When a (001) slab of CuAuSn (roughly 13 Å in thickness, outermost Sn sites occupied by In) is calculated with PBEsol, the density of states within about 0.2 eV of the Fermi energy is 0.405 states/eV per atom. When the (001) facet of rock-salt hafnium nitride (13.6-Å-thick slab) is calculated with PBEsol (remark: doubtful: it includes the strain energy of another functional's geometry), the E_surf is 1.71 J m-2. We ran PBEsol on the (11-20) facet of HfSiC2 in R3m, rhombohedral (6.6-Å-thick slab) and found that its ionization potential is 3.87 eV. We ran HSE06@PBE on the (11-20) facet of α-NaFeO2-type SrHfN2 (8.2-Å-thick slab) and found that its ionization potential is 3.25 eV. We ran r2SCAN on the (11-20) surface of TiMoN in P3m1 (7.5 Å film) and found that its workfunction is 3.43 eV. We ran r2SCAN+rVV10 on Ti substituting for Sb (site 2 of 3) in GeBiSb3Se7 in P3m1 (1 in 12) (remark: doubtful) and found that its calculated largest eigenvalue gap in the neighborhood of the Fermi level is 0.464 eV. We ran PBE+D3(BJ) on the (10-10) surface of LiGaS2 in P-3m1 (15.3 Å film) and found that its E_vac − E_CBM is 4.79 eV. We ran r2SCAN+rVV10 on a v_Y× center (site 2 of 3) in LaY3O6 in P3m1, trigonal (calculated in a cell of 30 atoms) and found that its total spin magnetic moment of the cell is 3 μB and its maximum local spin moment is 0.521 μB. We ran PBEsol+D3 on a sheet of As2Se3 in C2/m (3 layers) and found that its E_vac − E_CBM is 4.33 eV. We ran HSE06@PBE on AgBiPCl in R3m, rhombohedral and found that its calculated energy gap is 1.05 eV. We ran WC on the (110) facet of VFeSb in F-43m, cubic (4.1-Å-thick slab) (remark: doubtful) and found that its workfunction is 4.10 eV. We ran PBE on the (100) surface of NbW in Cmmm (11.2 Å film) and found that its workfunction is 3.81 eV. When SiO2 (P3221) is measured, the formation enthalpy is -910.6 kJ/mol, or -3.146 eV/atom (298.15 K, CODATA key value). When seifertite (SiO2) in Pbcn is calculated with PBEsol, the formation energy from the elements is -2.73 eV/atom. We ran PBE on a Ga_Ti center in titanium dioxide in Fd-3m, cubic (1/8 substitution) and found that its total spin magnetic moment of the cell is 0.993 μB and its maximum local spin moment is 0.111 μB. We ran CHGNet 0.3.0 (machine-learned potential) on VNbO4 in Pmma (remark: doubtful: it relaxed to a cell whose proportions differ from the given one's by over 8%; without LO-TO splitting) and found that its highest-frequency Γ mode without LO–TO splitting is 775 cm^-1. We ran HSE06@PBE on a sheet of MoO2Br2 in Cc (2 layers) (remark: doubtful: the step to a band edge, which was taken from another method's bands, may not hold here) and found that its E_vac − E_CBM is 5.33 eV. We ran MACE-MPA-0 (machine-learned potential) on the (100) surface of FePtGeSi in P21 (4.7 Å film) and found that its E_surf is 0.98 J m-2. When ordered In0.875Ga0.125N in P3m1, trigonal is calculated with HSE06, the calculated largest eigenvalue gap in the neighborhood of the Fermi level is 0.852 eV and the calculated energy gap between occupied and unoccupied states is 0.852 eV. When Zn3STe2 in I-4m2, tetragonal is calculated with PBE, the elastic stiffness coefficient c13 is 39.73 GPa, the elastic stiffness coefficient c33 is 70.38 GPa, the elastic stiffness coefficient c44 is 32.71 GPa, the ν_VRH is 0.289, the polycrystalline longitudinal sound velocity is 4.047 km s⁻¹ and the transverse wave speed c_T in a polycrystalline solid is 2.206 km s⁻¹. We ran r2SCAN on a v_Ta× center (site 1 of 3) in ordered Ta0.75Nb0.25SiC2 in P3m1, trigonal (48-atom cell, chemical potentials of the pure elements) (remark: doubtful: it includes the strain energy of another functional's geometry) and found that its formation enthalpy is 4.46 eV. In the lab, undoped BN (hexagonal, P63/mmc) shows a band gap of 5.9 eV. We ran LDA on P substituting for N in w-BN in P63mc (1 in 18) and found that its calculated largest eigenvalue gap in the neighborhood of the Fermi level is 3.985 eV and its calculated energy gap between occupied and unoccupied states is 3.985 eV. When a v_Si× center (site 2 of 2) in NbSiC2 in P3m1, trigonal (32-atom cell, chemical potentials of the pure elements) is calculated with PET-OMat-S (machine-learned potential), the formation enthalpy is 5.40 eV. We ran LDA on ordered CuSe0.5Te0.5 in Pmm2, orthorhombic and found that its density of states within about 0.2 eV of the Fermi energy is 0.439 states/eV per atom and its average band velocity magnitude at E_F is 5.263 10⁵ m/s. When WMoO6 in P4cc is calculated with PBEsol, the unit cell dimension a is 5.212 Å, the c is 7.933 Å, the crystallographic density D_x is 5.791 g/cm³, the average distance from each atom to its closest neighbor is 1.817 Å and the average bond length from W to its 5 closest atoms is 1.875 Å. We ran PET-OMAD-S (machine-learned potential) on the (100) surface of Nb2C in Pnma (5.4 Å film) and found that its E_surf is 2.95 J m-2. We ran HSE06 on the (11-20) facet of V2MnCoSb2 in R3m, rhombohedral (8.3-Å-thick slab) (remark: doubtful) and found that its ionization potential is 4.62 eV. When the (001) facet of CoNi2Si6 in Immm, orthorhombic (22.7-Å-thick slab) is calculated with PBEsol, the workfunction is 4.87 eV. We ran PW91 on the (010) facet of ordered Zr0.5Ti0.5Si in P2_1/m, monoclinic (5.5-Å-thick slab) and found that its density of states within about 0.2 eV of the Fermi energy is 0.541 states/eV per atom. We ran PBE on an As_Si center in Zr3Cu4Si2 in P-62m, hexagonal (dopant: As, 25%) and found that its unit cell dimension a is 6.402 Å, its c is 3.999 Å, its average bond length at the dopant site (3 nearest neighbors) is 2.534 Å and its change in average atomic volume is 0.593 %. We ran PBEsol on the (11-20) surface of ScZnAlO4 in R3m (6.4 Å film) and found that its calculated energy gap is 3.13 eV. We ran PBE+D3(BJ) on B1 cadmium selenide and found that its average band velocity magnitude at E_F is 4.265 10⁵ m/s. We ran PBE on a 2D slab of Al2GaSe2S and found that its alloy formation energy referenced to the corresponding Ga3Se2S and Al3Se2S sheets is -8.812 meV/atom.